Computed values

Formula  Symmetry  System  observed  Method  Remark  Result
Mg2TaN3  C2/c  -  -  HSE06  -  net magnetic moment 0.00 μB/atom
tetragonal barium manganese antimonide (BaMnSb$_{2}$)  I4/mmm, no. 139  -  volume 31.22 Å³/atom (diffraction)  r2SCAN  -  volume 31.0 Å³/atom
NdSn2Sb2  Fmmm, No. 69  -  -  r2SCAN+rVV10  4f moments left out  net magnetic moment 0.00 μB/atom
Rb4O15  P1  -  -  r2SCAN  the magnetic order is undecided  largest atomic moment 0.28 μB; magnetisation 0.14 T; lead of parallel spins over the best other order 0.0 meV per magnetic atom
orthorhombic magnesium nickel hydride (MgNi$_{2}$H$_{5}$)  Cmmm, no. 65  -  -  r2SCAN  -  formation energy -0.15 eV/atom
orthorhombic CsNa$_{2}$BO$_{3}$  Pmmn, no. 59  -  -  PBE  -  net magnetic moment 0.00 μB/atom
cubic calcium arsenide (Ca$_{4}$As$_{3}$)  I$\bar{4}$3d, no. 220  non-spin-polarized  -  PBE  -  density 3.55 g/cm³; cohesive energy 3.49 eV/atom; states at Fermi level 0.80 per eV per atom
cubic KBH$_{4}$  F$\bar{4}$3m, no. 216  -  density 1.178 g/cm³ (cubic)  PBE  -  density 1.18 g/cm³; energy above competing phases -199 meV/atom; cohesive energy 3.09 eV/atom
tetragonal strontium cobalt oxide (SrCoO$_{3}$)  P4/mmm, no. 123  -  SrCoO3 (Pm-3m): net moment 0.5 μB/atom (on a bulk sample); SrCoO3 (cubic perovskite, Pm-3m): ordered moment 2.1 μB (polycrystal, for Co, electrochemical synthesis)  r2SCAN+U  -  largest atomic moment 2.43 μB; magnetisation 0.60 T; size of the spin polarisation at Fermi level 13 %; lead of parallel spins over the best other order 33 meV per magnetic atom
tetragonal cerium magnesium silicide (CeMg$_{2}$Si$_{2}$)  P4/mmm, no. 123  -  -  r2SCAN  -  calculated band gap 0.00 eV
monoclinic sodium tin sulfide (Na$_{4}$Sn$_{3}$S$_{8}$)  C2/c, no. 15  -  -  r2SCAN  -  formation energy -0.90 eV/atom
CsCoO2  C2/c  -  -  r2SCAN+U  -  formation energy -1.37 eV/atom